{"compound": "S3SeZn4", "space_group": "I-42m", "method": "r2SCAN", "total magnetic moment per atom [μB per atom]": 0.00}
{"compound": "cubic ETO", "method": "r2SCAN", "remark": "the magnetic order is undecided", "total magnetic moment per atom [μB per atom]": 0.00, "expt.": "EuTiO3 (perovskite, slightly tetragonal at low temperature, I4/mcm): saturation moment per atom = 1.346 μB (powder, SQUID magnetometry)"}